First-principles data

[PET-MAD-S 1.6 (machine-learned potential)] rhombohedral Ti5Si (space group No. 155), at a pressure of 5 GPa: mean atomic volume = 15.5 Å³ per atom
[DFT (PBEsol)] orthorhombic ordered YFe4Si0.5Ge0.5 (space group No. 71): mean atomic volume = 13.7 Å³ per atom
[r²SCAN+D3(BJ)] CH3Cl (space group P21/c), at 4 GPa: mean atomic volume = 9.4 Å³ per atom
[DFT (PBEsol)] monoclinic In4PtNi3Sr4 (space group No. 6): mean atomic volume = 22.8 Å³ per atom
[HSE06+D3] monoclinic ordered InTeCl0.5Br0.5 (space group No. 8): mean atomic volume = 36.9 Å³ per atom
[DFT (PBEsol)] rhombohedral AlGaIn5P7 (space group No. 160), biaxially strained by -1.2% in the (0001) plane: mean atomic volume = 23.5 Å³ per atom
[DFT (PBEsol)] monoclinic TiBaS4 (space group No. 15): mean atomic volume = 26.7 Å³ per atom
[DFT (LDA)] tetragonal Pt3Fe (space group No. 139), biaxially strained by +1.5% in the (001) plane: mean atomic volume = 14.1 Å³ per atom; vs experiment: unstrained Pt3Fe (Pm-3m): volume = 14.42 Å³/atom (diffraction)
[hybrid DFT (HSE06)] K2NiF4-type calcium orthogermanate, biaxially strained by +1.5% in the (100) plane: mean atomic volume = 11.9 Å³ per atom; vs experiment: unstrained Ca2GeO4 (Pnma): volume = 14.46 Å³/atom (295 K, diffraction)
[DFT (PBEsol)] tetragonal ordered Ba0.5Sr0.5Cl2 (space group No. 123): mean atomic volume = 29.6 Å³ per atom
[DFT (PBEsol)] CrRuIrGa (space group R3m), -2% uniaxial strain along [1-100]: mean atomic volume = 13.1 Å³ per atom
[DFT (PBEsol)] tetragonal Al2Ga2Lu (space group No. 139), biaxially strained by -1% in the (001) plane: mean atomic volume = 18.0 Å³ per atom